DFT results

Within PET-OMat-S (machine-learned potential), Bi6Pd4PtRu [R-3, #148] is found to have an average volume per atom of 22.9 A^3/atom.

Within DFT-PBE, HfZrO4 [Pmmn] is found to have an average volume per atom of 11.3 A^3/atom.

Within SevenNet-0 (machine-learned potential), Si2CGe [Pmn21] is found to have an average volume per atom of 14.9 A^3/atom.

Within DFT-r2SCAN, indium(III) nitride [F-43m, #216] is found to have an average volume per atom of 15.6 A^3/atom. Experimentally, InN (P63mc) has a volume of 15.39 Å³/atom (diffraction).

AlNiMnSi [F-43m, #216] was studied in DFT-PBE, where its average volume per atom equals 11.4 A^3/atom.

Ga3AlRb4O8 [P-4m2, #115] was studied in SevenNet-0+D3(BJ) (machine-learned potential), where its average volume per atom equals 17.9 A^3/atom.

Within SevenNet-0 (machine-learned potential), SnZrPb2O6 [P4mm, #99] is found to have an average volume per atom of 14.7 A^3/atom.

α-cristobalite-like CO2 [P41212] was studied in DFT-r2SCAN, where its average volume per atom equals 7.5 A^3/atom. Experiment gives CO2 (Pa-3) a volume of 14.82 Å³/atom (150 K, diffraction).